crystal; space group; system; experimental value; functional; remark; result
2H-SiC; -; -; -; r2SCAN+D3(BJ); doubtful: it includes the strain energy of another functional's geometry; relative total energy (Cm phase taken as zero) -304.7 meV/atom
CuIn4; I4/mmm; +2% uniaxial strain along [001]; -; PBE; -; "N(E) within ~0.2 eV of EF 0.415 states/eV per atom; uniaxial normal stress (compression negative) 0.261 GPa"
AgNiP; Pnma; -; -; PET-OMat-S (machine-learned potential); -; formation energy -0.13 eV per atom
WMo3S6Te2; Imm2; -1.5% biaxial strain in the (010) plane; -; r2SCAN+D3(BJ); doubtful: two programs disagree under rev-vdW-DF2; hole effective mass mh* harmonically averaged over directions 1.990 m_e
SiSn; P63/mmc; -; -; PET-OMAD-S (machine-learned potential); -; volume per atom 22.1 Å³/atom
Cs2HfCl6 (cesium hafnium chloride); Fm-3m; -; optical gap 5.6 eV (powder, photoluminescence excitation maximum of the intrinsic 375 nm emission); HSE06@PBE; -; calculated electronic band gap 5.81 eV
Au; -; -; C44 42 GPa (fcc, 298 K); optB88-vdW; -; elastic constant C44 56.29 GPa
OsSbS; P21/c; +4.5% uniaxial strain along [100], other dimensions held; -; LDA; -; conduction-band effective mass 0.66 m_e